We ran GGA-PBEsol on willemite-II Si₃N₄ (I4̄3d) (under biaxial strain of +2.4% in the (111) plane) and found that its mean atomic volume is 10 Å3/atom. In the lab, unstrained Si3N4 (P63/m) shows a volume of 10.40 Å³/atom (295 K, diffraction). When HfTi2O6 (C2) is calculated with GGA-PBEsol, the mean atomic volume is 21 Å3/atom. We ran PET-OMat-S+D3(BJ) (machine-learned potential) on InGaPAs (P3m1) (under biaxial strain of -0.5% in the (112̄0) plane) and found that its mean atomic volume is 24 Å3/atom. We ran GGA-PBE on B11 TiCu (P = 8 GPa) and found that its mean atomic volume is 14 Å3/atom. In the lab, TiCu (P4/nmm) at ambient pressure shows a volume of 14.22 Å³/atom (diffraction). We ran GGA-PBEsol on Ba₂Hf₇Se₁₆ (R3̄) and found that its mean atomic volume is 25 Å3/atom. We ran LDA on Ba3P (P63/mcm) (at 4 GPa) and found that its mean atomic volume is 33 Å3/atom. When hcp Ni (P63/mmc) (-0.8% uniaxial strain along [1-100]) is calculated with MACE-MPA-0 (machine-learned potential), the mean atomic volume is 11 Å3/atom. As measured, unstrained Ni (Fm-3m) has a volume of 10.94 Å³/atom (293 K, diffraction). We ran rVV10 on B2 HfIr (Pm-3m) and found that its mean atomic volume is 18 Å3/atom. When zinc-blende CdS (P = 2 GPa) is calculated with LDA, the mean atomic volume is 24 Å3/atom. In the lab, CdS (F-43m) at ambient pressure shows a volume of 24.81 Å³/atom (diffraction). We ran GGA-PBEsol on Pd2RuCoGe2 (P-6m2) and found that its mean atomic volume is 14 Å3/atom. We ran GGA-PBE on Mn₃CoSi₄ (R3) and found that its mean atomic volume is 11 Å3/atom. We ran r²SCAN on Sr2HfTiO6 (Amm2) and found that its mean atomic volume is 13 Å3/atom. When Pb₂BiTaO₆ (Amm2) (under biaxial strain of +2.4% in the (001) plane) is calculated with GGA-PBE, the mean atomic volume is 18 Å3/atom. When SiGe (P6₃/mmc) is calculated with GGA-PBE, the mean atomic volume is 18 Å3/atom. When Nb₃W₄ (Cm) is calculated with GGA-PBE, the mean atomic volume is 17 Å3/atom. We ran PET-MAD-S 1.6 (machine-learned potential) on W₂Mo₂BP (P2₁) (under uniaxial strain of +0.5% in the [100] direction) and found that its mean atomic volume is 14 Å3/atom. We ran r²SCAN on Cd₂SeTe (P3m1) and found that its mean atomic volume is 32 Å3/atom. We ran r²SCAN on Ta3PtSi4 (Pm) and found that its mean atomic volume is 15 Å3/atom. When rutile WO₂ is calculated with LDA, the mean atomic volume is 11 Å3/atom. When WO2 (P21/c) is measured, the volume is 11.09 Å³/atom (diffraction). When InAlN2 (Cm) is calculated with PET-OMAD-S (machine-learned potential), the mean atomic volume is 13 Å3/atom. We ran GGA-PBEsol on YPtBi (F4̄3m) and found that its mean atomic volume is 24 Å3/atom. When Ti₂TaNbSi₈ (Pm) is calculated with PET-OMat-S (machine-learned potential), the mean atomic volume is 15 Å3/atom. We ran PBE+U on KBaTiBiO6 (F-43m) (at 12 GPa) and found that its mean atomic volume is 13 Å3/atom. When NiO (Cmcm) is calculated with GGA-PBEsol, the mean atomic volume is 9 Å3/atom. When NiO (Fm-3m) is measured, the volume is 9.12 Å³/atom (diffraction). We ran PET-OMat-S (machine-learned potential) on K₃TaBi₂O₉ (P4/mmm) and found that its mean atomic volume is 15 Å3/atom. When GeSi2O6 (C222) (+3% uniaxial strain along [001]) is calculated with GGA-PBEsol, the mean atomic volume is 15 Å3/atom. When Sc₄HfZrO₁₀ (Amm2) (under biaxial strain of -1% in the (001) plane) is calculated with MACE-MPA-0+D3(BJ) (machine-learned potential), the mean atomic volume is 13 Å3/atom. When SnSSe (C2) (I212121 ordered phase) is calculated with GGA-PBEsol, the mean atomic volume is 29 Å3/atom. We ran SCAN on InGaAsSb (Pmm2) (under biaxial strain of +0.75% in the (010) plane) and found that its mean atomic volume is 29 Å3/atom. When Cu₂ScAlO₄ (P2/m) is calculated with GGA-PBEsol, the mean atomic volume is 11 Å3/atom. When In₃BP₄ (Pmmm) is calculated with RPBE (remark: doubtful: it relaxed to a cell whose proportions differ from the given one's by over 8%), the mean atomic volume is 22 Å3/atom. When Na5NiSO2 (P4/mmm) (+1% biaxial strain in the (100) plane) is calculated with GGA-PBEsol, the mean atomic volume is 19 Å3/atom. Experiment gives unstrained Na5NiSO2 (P4/mmm) a volume of 18.99 Å³/atom (diffraction).